Simulation summary

Q: What does r2SCAN give for La3Yb (space group I4/mmm)?
A: The theoretical density is 6.66 g/cm³, the atomisation energy per atom is 3.43 eV/atom and the Fermi-level density of states is 1.55 per eV per atom.

Q: What does a calculation of effective masses (r2SCAN on HSE06's structure, without spin-orbit coupling) give for InNaS2 (space group R-3m)?
A: The smallest principal effective mass of holes is 0.67 m₀, the hole effective mass in the heaviest direction is 6.08 m₀, the vertical energy spacing from the valence band edge to the next band below is 0.65 eV, the minimum vertical separation between the two lowest conduction bands near the CBM (r2SCAN) is 2.50 eV and the smallest energy separation to the next band among states near the valence band maximum is 0.00 eV.

Q: What does LDA give for Na5LuW4O16 (space group C2/m)?
A: The average volume per atom is 13.7 Å3/atom.
In the lab, Na5LuW4O16 (I41/a) shows a volume of 14.07 Å³/atom (300 K, diffraction).

Q: What does r2SCAN give for 2H-ScCuO2?
A: The conduction-band effective mass is 1.16 m₀.

Task: estimate the r2SCAN+rVV10 result for ZnMgPb2Te4 (space group P3m1).
Answer: theoretical density 6.32 g/cm³, energy relative to competing phases 66 meV atom⁻¹ and atomisation energy per atom 3.03 eV/atom

Q: What does r2SCAN give for α-ZnP2O6 (space group C2/c) (temperature: 300)?
A: The lattice thermal conductivity along the most conductive direction at 300 K (BTE, r2SCAN) is 7.31 W m-1 K-1, the mean κ_lat at 300 K with no phonon–isotope scattering (r2SCAN phonon BTE) is 4.12 W m-1 K-1, the fractional four-phonon contribution to the inverse lifetime of heat-carrying phonons at 300 K from Boltzmann transport theory at the r2SCAN level is 17 % and the phonon mean free path at 50% cumulative lattice thermal conductivity at 300 K (BTE, r2SCAN) is 6.9 nm.

Task: estimate the r2SCAN result for CsAuI4O12 (space group C2).
Answer: average volume per atom 17.9 Å3/atom
In the lab, it shows a volume of 17.16 Å³/atom (293 K, diffraction).

Q: What does r2SCAN give for Ag2LiCs3Te3 (space group P3m1)?
A: The average volume per atom is 37.9 Å3/atom.

Q: What does rev-vdW-DF2 give for NbS3 (space group P21/m)?
A: The average volume per atom is 18.1 Å3/atom.

Task: estimate the HSE06 result for GeBr·H2O (space group Cm).
Answer: calculated E_gap 0.72 eV

Task: estimate the PBEsol result for BeIr2Lu2 (space group Immm).
Answer: net transport spin polarization along the majority-spin direction 0.0 % and largest minus smallest principal plasma frequency 2.25 eV

Q: What does PBEsol give for Os2ReNb3 (space group P-3m1)?
A: The logarithmic average phonon frequency ω_log is 10.9 meV, the London magnetic penetration depth of the defect-free crystal is 58 nm, the superconducting coherence length in the clean limit is 12 nm, the superconducting gap anisotropy on the Fermi surface is 30 % and the product λ⟨ω²⟩ of EPC constant and mean square phonon frequency is 308 meV².

Q: What does r2SCAN give for Ru2CdTe (space group Fm-3m)?
A: The calculated E_gap is 0.00 eV.

Task: estimate the r2SCAN+rVV10 result for SbOCl (space group P21/c).
Answer: theoretical density 4.29 g/cm³, energy relative to competing phases 29 meV atom⁻¹ and atomisation energy per atom 3.63 eV/atom

Q: What does r2SCAN, from the optical spectrum give for AgBr2 (space group C2/m) (wavelength: 633, thickness: 10)?
A: The free-carrier plasma frequency ωp is 3.60 eV.

Task: estimate the HSE06 result for thenardite-type Cd2SiO4.
Answer: formation enthalpy -1.91 eV/atom

Task: estimate the rev-vdW-DF2 result for InBiS3 (space group R3m).
Answer: average volume per atom 26.3 Å3/atom

Q: What does r2SCAN+rVV10 give for CdBi2Te4 (space group R-3m)?
A: The average volume per atom is 32.9 Å3/atom.

Q: What does r2SCAN+rVV10 give for Tl2Na2SiSe4 (space group C2/c)?
A: The theoretical density is 5.40 g/cm³, the energy relative to competing phases is 10 meV atom⁻¹ and the atomisation energy per atom is 3.33 eV/atom.

Q: What does PBEsol give for half-Heusler PdMgSb (space group F-43m)?
A: The square-wire resistivity ρ (w = 8 nm, T = 300 K) is 21.0 μΩ cm.

Task: estimate the G0W0@r2SCAN result for TiPbO3 (space group R3m) (start: r²SCAN).
Answer: minimum direct band gap Eg (G0W0 on r2SCAN) 3.80 eV and direct QP gap minus fundamental QP gap (G_0W_0 from r2SCAN) 0.10 eV

Q: What does HSE06, of the electrons alone, at long wavelengths give for Li2BeC2N4 (space group Ccce)?
A: The birefringence is 0.477 and the optical refractive index is 1.700.

Task: estimate the r2SCAN+rVV10 result for TlOBr (space group C2/m).
Answer: hole effective mass in the heaviest direction 15.156 m₀, vertical energy spacing from the valence band edge to the next band below 0.03 eV and average in-plane me* 0.20 m₀

Task: estimate the r2SCAN result for GaRb3F6 (space group Fm-3m) (remark: without LO-TO splitting).
Answer: ω_max(Γ) 552 1/cm

Q: What does r2SCAN give for PtSeS (space group P3m1)?
A: The net magnetic moment μ is 0.00 μB/atom.

Task: estimate the HSE06 result for Ba2PdTe (space group R-3m).
Answer: calculated direct band gap 1.10 eV

Q: What does r2SCAN+rVV10 give for RhV3H (space group Pm-3m)?
A: The formation enthalpy is -0.19 eV/atom.

Task: estimate the r2SCAN result for WGaLaO6 (space group P312).
Answer: net magnetic moment μ 0.00 μB/atom

Q: What does r2SCAN give for PbHfLu (space group P4/nmm)?
A: The average volume per atom is 25.4 Å3/atom.

Q: What does r2SCAN give for SnNa2TeO6 (space group P21/c)?
A: The average volume per atom is 11.4 Å3/atom.
In experiments on it, the volume is 11.35 Å³/atom (diffraction).

Task: estimate the r2SCAN result for Pt2YB2C (space group I4/mmm).
Answer: net magnetic moment μ 0.00 μB/atom

Q: What does r2SCAN give for BeRh2Si (space group Fm-3m)?
A: The √⟨v_F²⟩ is 7.27 10⁵ m/s.